{"formula": "trigonal LuCuS₂", "sg": "#156", "xc": "DD-r2SCANH with spin-orbit coupling", "computed band gap [eV]": 2.53}
{"formula": "trigonal Fe₂Zn", "sg": "#164", "xc": "r2SCAN+rVV10", "bulk modulus B0 [GPa]": 153}
{"formula": "rhombohedral Ac₆IrO₁₂", "sg": "#148", "case": "(0001)-oriented surface", "xc": "r²SCAN", "ionization potential (IP) [eV]": 4.67}
{"formula": "orthorhombic Sr₆Y₃Cu₈FeO₂₂", "sg": "#25", "xc": "r2SCAN+U", "formation energy from the elements [eV/atom]": -2.13}
{"formula": "Sr2GeSe2S2", "sg": "Ama2", "xc": "r2SCAN+rVV10", "total magnetic moment per atom [Bohr magnetons per atom]": 0.00}
{"formula": "monoclinic Cu₂ZnSiTe₂S₂", "sg": "#5", "xc": "r²SCAN", "mean atomic volume [Å^3/atom]": 21.9}
{"formula": "beta-NaFeO2-type LiGaS₂", "xc": "r²SCAN", "computed band gap [eV]": 3.62, "observed": "optical gap = 4.02 eV (at 80 K, from a Tauc plot of absorption, on a single crystal)"}
{"formula": "orthorhombic Ta₃AlC", "sg": "#63", "xc": "G0W0@r2SCAN", "G0W0 quasiparticle lifetime of electrons 2 eV above the Fermi level [fs]": 8.4, "G0W0 electron inelastic mean free path at 2 eV [nm]": 3.1, "G0W0 electron inelastic mean free path at 5 eV [nm]": 0.7, "quasihole lifetime at 2 eV from one-shot GW [fs]": 9.3, "hole IMFP at 2 eV (G0W0) [nm]": 2.5}
{"formula": "monoclinic Bi₂OF₄", "sg": "#15", "case": "(110)-oriented surface", "xc": "r²SCAN", "surface energy [J m-2]": 0.32}
{"formula": "Ti2Cu3", "sg": "I4/mmm", "xc": "r²SCAN", "bulk modulus B0 [GPa]": 147}
{"formula": "monoclinic Ag₈Sn₃", "sg": "#12", "xc": "r²SCAN", "bulk modulus B0 [GPa]": 85}
{"formula": "rhombohedral Sb₂Se₂S", "sg": "#166", "xc": "Boltzmann equation in r2SCAN+D4", "mean phonon Γ/ω at room temperature (r2SCAN BTE) [%]": 29.77}
{"formula": "monoclinic KBaGdMo₃O₁₂", "sg": "#9", "xc": "r2SCAN+U", "density [g cm⁻³]": 4.95, "signed distance to the hull of all other phases (positive above) [meV atom⁻¹]": 0}
{"formula": "Ga2GeTe", "sg": "I-42d", "xc": "HSE06", "computed minimum direct energy gap [eV]": 1.03}
{"formula": "tetragonal ErNi₂P₂", "sg": "#139", "xc": "r²SCAN", "resistivity ρ at 300 K [μΩ-cm]": 17.2}
{"formula": "K2NiF4-type Ba₂SnO₄", "xc": "an optimally tuned hybrid (PBE-based, with a spin-orbit correction)", "computed difference between the minimum direct gap and the fundamental gap with the optimally tuned hybrid functional [eV]": 0.32}
{"formula": "tetragonal Pd₁₄AlSi", "sg": "#123", "xc": "r²SCAN", "density [g cm⁻³]": 10.97, "signed distance to the hull of all other phases (positive above) [meV atom⁻¹]": 56, "cohesive energy Ec [eV/atom]": 4.38, "electronic DOS g(EF) [per eV per atom]": 0.85}
{"formula": "orthorhombic Ti₃CuO", "sg": "#63", "case": "(130)-oriented surface", "xc": "r²SCAN", "work function [eV]": 3.83}
{"formula": "Sr4IrO6", "sg": "R-3c", "xc": "r²SCAN", "density [g cm⁻³]": 6.51, "signed distance to the hull of all other phases (positive above) [meV atom⁻¹]": -23, "cohesive energy Ec [eV/atom]": 5.34}
{"formula": "tetragonal MgZr₂Ga₂", "sg": "#127", "case": "(100)-oriented surface", "xc": "r²SCAN", "work function [eV]": 4.03}
{"formula": "rhombohedral Hg₅Te₄S", "sg": "#160", "xc": "HSE06+D3", "density [g cm⁻³]": 8.10, "signed distance to the hull of all other phases (positive above) [meV atom⁻¹]": 29}
{"formula": "monoclinic Rb₂InTe₂", "sg": "#14", "xc": "r²SCAN", "electronic part of the relative permittivity at the r²SCAN level": 4.85}
{"formula": "hexagonal HoMn₆Sn₆", "sg": "#191", "case": "(101̄0)-oriented surface", "xc": "r²SCAN", "surface energy [J m-2]": 0.93}
{"formula": "tetragonal LiZn₂GaSe₄", "sg": "#121", "xc": "r²SCAN", "density [g cm⁻³]": 4.74, "signed distance to the hull of all other phases (positive above) [meV atom⁻¹]": 2, "cohesive energy Ec [eV/atom]": 3.14}
{"formula": "orthorhombic Na₃Pd₂O₄", "sg": "#63", "xc": "r2SCAN with the gap of HSE06, with independent particles", "film extinction coefficient at 193 nm": 1.24, "film RI at 193 nm": 1.96, "thickness for OD 3 at 193 nm [nm]": 85}
{"formula": "monoclinic Li₄Ca₃Si₂N₆", "sg": "#12", "case": "temperature: 300", "xc": "Boltzmann equation in PET-MAD, on a structure that the potential relaxed and DFT didn't", "relative coherence contribution to the lattice thermal conductivity at room temperature (BTE, machine-learned potential) [%]": 12.00, "MLIP-BTE ratio of four-phonon to total scattering for heat-conducting modes at room temperature [%]": 10.0, "MFP below which phonons contribute 50% of κ_lat at room temperature (ML potential, BTE) [nm]": 9.3, "lattice thermal conductivity κa at room temperature (Boltzmann transport, ML potential) [W/m·K]": 4.32, "b-axis lattice thermal conductivity at room temperature (machine-learned interatomic potential, phonon BTE) [W/m·K]": 3.48, "κL along c at room temperature (MLIP-BTE) [W/m·K]": 4.22}
{"formula": "AlB2", "sg": "P6/mmm", "xc": "r2SCAN, from the optical spectrum", "ωp,intra [eV]": 9.19}
{"formula": "Nb2Rh", "sg": "P42/mnm", "xc": "r²SCAN", "computed band gap [eV]": 0.00}
{"formula": "huntite-type LaFe₃(BO₃)₄", "xc": "Boltzmann equation in r2SCAN+U", "remark": "without scattering by spins", "κ_lat anisotropy ratio (max/min) at room temperature from BTE calculations using r2SCAN with a Hubbard U correction": 1.01, "minimum over directions of the lattice thermal conductivity κl at room temperature from Boltzmann transport using r2SCAN with a Hubbard U correction [W/m·K]": 4.06, "mean phonon thermal conductivity κph at room temperature calculated using r2SCAN with a Hubbard U correction [W/m·K]": 4.09}
{"formula": "BaZnS2", "sg": "Pnma", "xc": "HSE06", "computed minimum direct energy gap [eV]": 2.79}
{"formula": "double perovskite Sr₂LaBiO₆", "xc": "r²SCAN", "bulk modulus B0 [GPa]": 117}
{"formula": "orthorhombic AsPO₅", "sg": "#19", "xc": "G0W0 with the Bethe-Salpeter equation (from r2SCAN)", "computed optical bandgap at the G0W0/BSE level [eV]": 5.04, "lowest direct exciton energy (G0W0+BSE) [eV]": 5.06, "computed binding energy of the exciton associated with the optical gap [eV]": 0.87}